| compound | space group | system | method | remark | highest Γ-point phonon frequency [1/cm] | observed |
|---|---|---|---|---|---|---|
| SnGeSe4 | C2/m | +1.5% biaxial strain in the (100) plane | rVV10 | without LO-TO splitting | 222 | - |
| monoclinic Ti2WS2Se4 | Cm | - | rVV10 | without LO-TO splitting | 369 | - |
| rhombohedral ordered In0.5Al0.5Sb | R3m | - | PET-OMAD-S (machine-learned potential) | without LO-TO splitting | 310 | - |
| Ti6Ga2N | P-3m1 | - | PET-OMat-S (machine-learned potential) | without LO-TO splitting | 566 | - |
| tetragonal AuCu2La | P4/mmm | - | DFT-PBEsol | without LO-TO splitting | 152 | - |
| InGa3PAs3 | R3m | - | CHGNet 0.3.0 (machine-learned potential) | without LO-TO splitting | 217 | - |
| monoclinic Ag3Au2 | C2/m | - | DFT (LDA) | without LO-TO splitting | 181 | - |
| Zr2TaRu6Sn3 | Cmmm | - | DFT (r2SCAN) | without LO-TO splitting | 244 | - |
| KCuH2 | I-42d | - | hybrid DFT (HSE06) | without LO-TO splitting | 1641 | - |
| cubic GaCuPdIr | F-43m | external pressure of 5 GPa | DFT-PBEsol | without LO-TO splitting | 227 | - |
| tetragonal CuNi2Si | I4/mmm | - | DFT-PBEsol | without LO-TO splitting | 313 | - |
| K2EuCdBiSb | I212121 | - | DFT (r2SCAN) | without LO-TO splitting | 141 | - |
| tetragonal Ga3Ti4Y4Ge | I4mm | constrained to the Y4Ti4Si3Ge lattice | DFT-PBEsol | without LO-TO splitting | 274 | - |
| NaY2AgSe4 | P2/m | -3% uniaxial strain along [010], other dimensions held | SevenNet-l3i5 (machine-learned potential) | without LO-TO splitting | 218 | - |
| L10 IrTa | - | - | DFT-PBEsol | without LO-TO splitting | 179 | - |
| Ba2RuRhSn2 | P-4m2 | on the lattice of Ba2RuRhGe2 | PET-MAD-S 1.6 (machine-learned potential) | without LO-TO splitting | 232 | - |
| trigonal W2InScO8 | P-3m1 | - | PET-MAD-S 1.6 (machine-learned potential) | without LO-TO splitting | 978 | - |
| hexagonal SnBaTeO6 | P-6c2 | constrained to the BaGeTeO6 lattice | DFT (r2SCAN) | without LO-TO splitting | 759 | - |
| monoclinic AlCdAuTe3 | Cm | - | DFT (r2SCAN) | without LO-TO splitting | 322 | - |
| tetragonal YSbV2O8 | I-4m2 | - | DFT-PBEsol | without LO-TO splitting | 881 | - |
| TeO3 | R-3c | - | r2SCAN+D3(BJ) | without LO-TO splitting | 853 | - |
| orthorhombic ordered Sr0.75Ca0.25O | Cmmm | - | PET-MAD-S 1.6 (machine-learned potential) | without LO-TO splitting | 455 | - |
| trigonal SnHf2S6 | P-3m1 | - | rVV10 | without LO-TO splitting | 339 | - |
| tetragonal AlAuSe2 | P42/m | - | DFT (r2SCAN) | without LO-TO splitting | 428 | - |
| cubic BiSnAg | F-43m | - | DFT (r2SCAN) | without LO-TO splitting | 102 | - |
| zircon-type bismuth orthovanadate | - | - | PET-OMAD-S (machine-learned potential) | without LO-TO splitting | 850 | highest zone-centre phonon 858 cm⁻¹ (Raman) |
| B5AlN4As2 | P3m1 | - | DFT-PBEsol | without LO-TO splitting | 1091 | - |
| tetragonal InRuZr2 | P4/mmm | external pressure of 16 GPa | hybrid DFT (HSE06) | without LO-TO splitting | 243 | - |
| tetragonal ZnLiNO4 | I-4 | - | SevenNet-l3i5+D3(BJ) (machine-learned potential) | without LO-TO splitting | 862 | - |
| trigonal YCdCsF6 | P312 | - | PET-MAD-S 1.6 (machine-learned potential) | without LO-TO splitting | 451 | - |
| tetragonal CdRh5 | P4/mmm | - | hybrid DFT (HSE06) | without LO-TO splitting | 239 | - |
| orthorhombic CdAu | Pnma | constrained to the AuGa lattice | DFT (r2SCAN) | without LO-TO splitting | 198 | - |